We ran PBE on the ordered GaAs0.8Sb0.2(11-20) surface in R3m (4.1 Å film) and found that its E_surf is 0.39 J m⁻². When a neutral Co vacancy (next to 3 Co, 6 Ge and 2 Ni) in NiCo2Ge2 in P3m1 (30-atom cell) is calculated with optB88-vdW, the average DOS within approximately ±0.4 eV of the Fermi level is 0.861 states/eV per atom. When the Sc2Sb2SeTe5(010) surface in Cm (4.0 Å film) is calculated with HSE06, the electron affinity is 3.81 eV. We ran PBEsol on the CuNiSeTe(11-20) surface in R3m (3.7 Å film) and found that its mean nearest-neighbor separation is 2.345 Å, its z_max − z_min of the slab's atomic positions is 2.537 Å and its minimum atomic pair distance r_min is 2.311 Å. We ran SevenNet-l3i5 (machine-learned potential) on TaWMoAsP2 in Cm and found that its bulk modulus is 183 GPa. We ran r²SCAN on the OsSbS(001) surface in P2_1/c (11.6 Å film) (remark: doubtful: it includes the strain energy of another functional's geometry) and found that its E_surf is 1.35 J m⁻². When SrPbHf2Si6O18 in P312 is calculated with LAK, the orientationally averaged effective hole mass (harmonic average) is 1.982 mₑ. When a neutral vacant Ge site (Vac_Ge) (site 3 of 3) in a sheet of GeP (36-atom cell, Ge-rich) is calculated with PET-MAD-S 1.6 (machine-learned potential), the E_form is 1.66 eV. We ran PBE on a Mg substitutional on Ga (Mg_Ga) (site 1 of 3) in Ga3AlP3Sb in P3m1 (1 in 12) (remark: doubtful: a missing or small moment may come from starting with too little spin, or none) and found that its M_tot per cell is 0.000 Bohr magnetons and its largest atomic spin magnetic moment is 0.000 Bohr magnetons. Measurements on Zr3GeO8 (I-42m) find a volume of 10.91 Å³/atom (diffraction). We ran rigid-ion Morse (force field) on Zr3GeO8 in P2/m and found that its V/N is 11.9 A^3/atom. When a sheet of VCl3 in R-3 (1 layer) is calculated with r2SCAN+rVV10, the electron affinity is 5.99 eV. We ran rVV10 on GeBiSbTe4 in R3m and found that its ΔH_f is -0.15 eV/atom.